First-principles data

When Ba3SnS4 in Pmm2 (under an applied pressure of 8 GPa) is calculated with r²SCAN+SOC, the theoretical E_g (direct) is 1.446 eV.
We ran r²SCAN on CsRb2InBr3Cl in Pm (+1.6% (001) biaxial strain, out-of-plane dimension fixed) and found that its theoretical E_g (direct) is 3.696 eV.
We ran DD-RSH-CAM on GaAl2P2Sb in Imm2 (lattice fixed to that of GaAl2P2As) and found that its theoretical E_g (direct) is 1.420 eV.
When Li5NBr2 in Immm is calculated with TASK, the theoretical E_g (direct) is 4.183 eV.
When BaSnF6 in Fm-3m (+0.8% equibiaxial strain in (001)) is calculated with DD-r²SCANH+SOC, the theoretical E_g (direct) is 12.84 eV.
When GaAlSb2 in P21/m is calculated with TPSSh, the theoretical E_g (direct) is 0.770 eV.
We ran AK13 on WMo3Se8 in P-6m2 (+0.75% uniaxial strain along [11-20]) and found that its theoretical E_g (direct) is 1.209 eV.
We ran r²SCAN+D3(BJ) on InS in R-3m (-3% (0001) biaxial strain, out-of-plane dimension fixed) and found that its theoretical E_g (direct) is 1.668 eV. In experiments on unstrained InS (orthorhombic, Pnnm), the smallest direct gap is 2.58 eV (single crystal, 10 K, optical absorption).
We ran GGA-PBEsol on Ge in Cmcm (remark: doubtful: the gap is so narrow that the bands may be crossed or inverted) and found that its theoretical E_g (direct) is 0.210 eV.
When Hg4ZnS4Te in Imm2 is calculated with HISS, the theoretical E_g (direct) is 0.552 eV.
We ran HSE on CsRbH4N2 in Pm (-1.5% equibiaxial strain in (001)) and found that its theoretical E_g (direct) is 3.335 eV.
We ran r²SCAN+rVV10 on Sr4GeS5 in I4 and found that its theoretical E_g (direct) is 2.989 eV.
When Cs2SrF4 in I4/mmm (-1% equibiaxial strain in (001)) is calculated with HISS+SOC, the theoretical E_g (direct) is 8.745 eV, the ΔE vs. the undeformed cell is 1.085 meV/atom and the avg. in-plane stress (+ = tension) is -0.743 GPa.
We ran HSE12 on BaMgC4 in Cmmm and found that its theoretical E_g (direct) is 3.777 eV.
We ran LDA on Ga2TaAsO8 in Cmmm (-2.4% biaxial strain in the (010) plane) and found that its theoretical E_g (direct) is 1.473 eV.
When ZrGe2C3 in Imm2 (lattice fixed to that of ZrSi2C3) is calculated with B3LYP, the theoretical E_g (direct) is 1.896 eV.